{"compound": "t-zirconia", "system": "(100) plane strained biaxially by -4.5%, remaining dimensions unchanged", "method": "DFT (PBE)", "calculated smallest direct gap [eV]": 4.119, "experiment": "ZrO2 (tetragonal, P42/nmc): smallest direct gap 5.87 eV (film, nanostructure, 5 nm layers in Al2O3 nanolaminate, Al2O3 absorption subtracted, optical transmission and reflection)"}
{"compound": "ordered Sc0.5In0.5N", "space_group": "Pmmn", "method": "HSE03", "calculated smallest direct gap [eV]": 2.704}
{"compound": "ordered Na0.5Li0.5H", "space_group": "P4/mmm", "method": "DFT (PBEsol)", "calculated smallest direct gap [eV]": 3.755}
{"compound": "ordered Hf0.25Zr0.5Ti0.25O2", "space_group": "Pmm2", "method": "GW (G0W0@PBEsol)", "calculated smallest direct gap [eV]": 3.954}
{"compound": "ordered Cd0.5Zn0.5Te", "space_group": "R3m", "method": "PBE+D3(BJ)", "calculated smallest direct gap [eV]": 0.618}
{"compound": "MgSnS2", "system": "sheet, +2% uniaxial strain along a shortest lattice vector", "method": "PBE+rVV10L", "calculated smallest direct gap [eV]": 1.782}
{"compound": "ordered In0.5Al0.5P", "space_group": "P3m1", "system": "uniaxial [1-100] strain of +3%, laterally clamped", "method": "DFT-LDA", "calculated smallest direct gap [eV]": 0.930, "experiment": "In0.5Al0.5P (zincblende random alloy, F-43m): smallest direct gap 2.6 eV (film, low-temperature optical absorption)"}
{"compound": "ordered Ga1.5Al0.5NP", "space_group": "Cmm2", "system": "(001) plane strained biaxially by +1.2%", "method": "DFT (r2SCAN)", "remark": "doubtful: the gap is so narrow that the bands may be crossed or inverted", "calculated smallest direct gap [eV]": 0.089}